Calculated properties

tetragonal CdMg₃O₄ [No. 129] by SevenNet-0 (machine-learned potential) → second-order elastic constant C44 72.16 GPa, Poisson's ratio (Voigt–Reuss–Hill average) 0.309, vL (polycrystal) 7.205 km s⁻¹, speed of sound (shear waves, polycrystal) 3.791 km s⁻¹, Debye temperature from elastic constants 569.0 K
orthorhombic Mg₂BaO₃ [No. 71], at 8 gigapascals by DD-r²SCANH → theoretical E_gap 6.05 eV
rhombohedral HgPb₃Se₂Te₂ [No. 160] by GGA-PBEsol → cell volume per atom 29.3 Å³/atom
monoclinic Ga₂InN₂As [No. 8] by LAK → electronic density of states near the Fermi level (within about 0.4 eV) 0.034 states/eV per atom
orthorhombic ZnIrCa [No. 74] by r²SCAN+SOC → cell volume per atom 17.9 Å³/atom
orthorhombic TaHf₂N₃ [No. 71] by GGA-PBEsol → cell volume per atom 11.1 Å³/atom
L12 Ni₃Ge, uniaxial strain ε = -0.8% along [111] by r²SCAN → electronic density of states near the Fermi level (within about 0.2 eV) 0.580 states/eV per atom, average vF 1.521 10⁵ m/s, strain-induced change in total energy 0.682 meV per atom, uniaxial stress σ (positive in tension) -2.487 GPa
GeNH6F [R3m] by vdW-DF3-opt1 → lowest zone-centre optic mode frequency (negative when imaginary) -228.4 cm⁻¹
Ti2Zn [P63/mmc] by GGA-PBEsol → lowest zone-centre optic mode frequency (negative when imaginary) 43.67 cm⁻¹
orthorhombic Ag₃ZnPt₄La₂ [No. 21], biaxial ε∥ = +2%, (100) plane by HSE → electronic density of states near the Fermi level (within about 0.2 eV) 0.274 states/eV per atom, strain-induced change in total energy 8.664 meV per atom, average of the two in-plane principal stresses (tension taken as positive) 3.209 GPa
Rb2PBr5 [I4mm] by HISS → Debye temperature from elastic constants 130.8 K
rhombohedral VCu₃SSe₃ [No. 160] by HSE (remark: without LO-TO splitting) → highest Γ-point phonon frequency 444 cm⁻¹
orthorhombic Ga₃In₂P₃Te₃ [No. 25] by SCAN+rVV10 → electronic density of states near the Fermi level (within about 0.4 eV) 0.067 states/eV per atom
trigonal In₃P₂As [No. 164], uniaxial strain ε = -0.5% along [0001] by GFN1-xTB (tight binding) → cell volume per atom 19.8 Å³/atom
rhombohedral AgPdO₂ [No. 166] by HSE → electronic density of states near the Fermi level (within about 0.2 eV) 0.584 states/eV per atom, average vF 2.936 10⁵ m/s
rhombohedral Ga₅N₃P₂ [No. 166] by r²SCAN → electronic density of states near the Fermi level (within about 0.2 eV) 0.210 states/eV per atom
rhombohedral Mg₄KSb₃ [No. 166], +3% (0001) biaxial strain, out-of-plane dimension fixed by r²SCAN (remark: without LO-TO splitting) → highest Γ-point phonon frequency 303 cm⁻¹
tetragonal Ag₃ZnCa₆Ba₂ [No. 107] by HSE → electronic density of states near the Fermi level (within about 0.4 eV) 0.743 states/eV per atom, mixing enthalpy with respect to P4mm BaCa₃Zn₂ and P4mm BaCa₃Ag₂ 2.751 meV per atom
cubic GaAgSr₂ [No. 225] by HSE → theoretical E_gap 0.00 eV
monoclinic SnHf₃O₈ [No. 3] by GGA-PBEsol → static dielectric constant ε0 20.0 [experimental value: SnHf3O8 (alloy, Pbcn): static permittivity 13 (dielectric measurement)]
wurtzite indium bismuthide by PBEsol+D3(BJ) → theoretical E_gap 0.00 eV
rhombohedral In₂Hf₂N [No. 166], using the Ti₂In₂N cell parameters by GGA-PBEsol → lowest zone-centre optic mode frequency (negative when imaginary) 55.60 cm⁻¹
orthorhombic Bi₂O₃ (bismuth oxide) [No. 43] by r²SCAN (remark: doubtful: it relaxed to a cell whose proportions differ from the given one's by over 8%; without LO-TO splitting) → highest Γ-point phonon frequency 689 cm⁻¹
tetragonal InCd₂AgS₄ [No. 121], biaxial ε∥ = -3%, (001) plane by r²SCAN → cell volume per atom 24.6 Å³/atom
orthorhombic CoCsS₂ [No. 71], uniaxial strain ε = -1.2% along [001] by MACE-MPA-0 (machine-learned potential) (remark: doubtful: it relaxed to a cell whose proportions differ from the given one's by over 8%) → cell volume per atom 27.9 Å³/atom
trigonal Zn₂Hg₂S₃Se [No. 156] by r²SCAN → ρ_calc 6.270 g/cc, ⟨dNN⟩ 2.424 angstrom, cell parameter a 4.006 angstrom, length of lattice vector c 13.47 angstrom, mean distance d_avg of the 4 nearest atoms from the Hg site 2.579 angstrom
tetragonal Cu₈PtNi [No. 83], biaxial ε∥ = -0.8%, (001) plane by EAM (force field) → lowest zone-centre optic mode frequency (negative when imaginary) 114.7 cm⁻¹
orthorhombic In₃Zr₃Mg₂ [No. 21] by r²SCAN+SOC → electronic density of states near the Fermi level (within about 0.4 eV) 0.821 states/eV per atom
ZnAl2O4 [Cmcm] by r²SCAN+D3(BJ)-ATM → harmonic average of the effective mass of holes over crystal directions 1.444 m_e
cubic AgLi [No. 227] by r²SCAN → cell volume per atom 16.5 Å³/atom [experimental value: AgLi (Pm-3m): volume 15.90 Å³/atom (diffraction)]
tetragonal AlGaBaSe₄ [No. 125], +1.5% (001) biaxial strain, out-of-plane dimension fixed by HSE → theoretical direct band gap 3.162 eV, strain-induced change in total energy 2.394 meV per atom, average of the two in-plane principal stresses (tension taken as positive) 0.839 GPa
D03 AlCu₃ by GGA-PBEsol → electronic density of states near the Fermi level (within about 0.2 eV) 0.266 states/eV per atom, average vF 11.82 10⁵ m/s